Within GW (G₀W₀@PBE), cubic CaF2 (Fm-3m) (+1% uniaxial strain along [001]) is found to have a calculated VBM–CBM gap of 10.6 eV. In the lab, unstrained CaF2 (Fm-3m) shows a band gap of 12.6 eV.

tetragonal RuOsSi2 (P4/mmm) was studied in r2SCAN meta-GGA, where its calculated VBM–CBM gap equals 0.0 eV.

Within GW (G₀W₀@PBE), 1T-SnS2 (+0.5% biaxial strain in the (0001) plane) is found to have a calculated VBM–CBM gap of 1.9 eV. In experiments on unstrained SnS2 (P-3m1), the band gap is 2.14 eV (300 K, optical absorption).

Within PBE0@PBE, NaSbF6 (Fm-3m) is found to have a calculated VBM–CBM gap of 8.5 eV.